At the MACE-MPA-0+D3(BJ) (machine-learned potential) level, Be₃Cd₂Zn₂Se₇ [#160] shows a volume of 21.7 Å³/atom.
At the PET-OMat-S (machine-learned potential) level, LiBiHfZrO₆ [#216] (at 9 GPa) shows a volume of 13.3 Å³/atom.
At the PET-OMAD-S (machine-learned potential) level, ZrTi₅N₆ [#12] (+1% uniaxial strain along [100]) shows a volume of 9.8 Å³/atom.
At the PBE level, LaMn₅P₃ [#63] shows a volume of 14.1 Å³/atom.
At the MACE-MPA-0 (machine-learned potential) level, Mg₂Cd₂O₃S [#123] shows a volume of 14.0 Å³/atom.
At the PET-OMat-S (machine-learned potential) level, CdZnO₂ [#156] shows a volume of 14.6 Å³/atom.
At the PBE level, Sc₄InGaN₆ [#12] shows a volume of 11.5 Å³/atom.
At the CHGNet 0.3.0 (machine-learned potential) level, Ti2NbMoS8 [C2/m] (+0.5% biaxial strain in the (100) plane) shows a volume of 19.3 Å³/atom.
Measurements on unstrained NiCrO4 (Cmcm) find a volume of 11.51 Å³/atom (diffraction). At the LDA level, NiCrO4 [Cmcm] (-0.8% biaxial strain in the (001) plane) shows a volume of 10.4 Å³/atom.
According to GFN1-xTB (tight binding), wurtzite SiGe [#186] (-3% uniaxial strain along [11-20]) has a volume of 22.8 Å³/atom.
Measurements on MoNiP (P-62m) find a volume of 12.24 Å³/atom (diffraction). At the PBE level, MoNiP [#189] shows a volume of 12.4 Å³/atom.
At the PBEsol level, Ti3Mn3InBi [Amm2] (remark: doubtful) shows a volume of 16.0 Å³/atom.
In experiments on GaAs (F-43m), the volume is 22.59 Å³/atom (diffraction). At the RPBE level, wurtzite GaAs [P63mc] shows a volume of 25.0 Å³/atom.
According to SevenNet-0 (machine-learned potential), SnGe [#194] has a volume of 25.4 Å³/atom.
At the PBE level, MoNiSi [#216] shows a volume of 14.7 Å³/atom.
According to PBE, TaNbTe₅ [#6] (at 4 GPa) has a volume of 33.1 Å³/atom.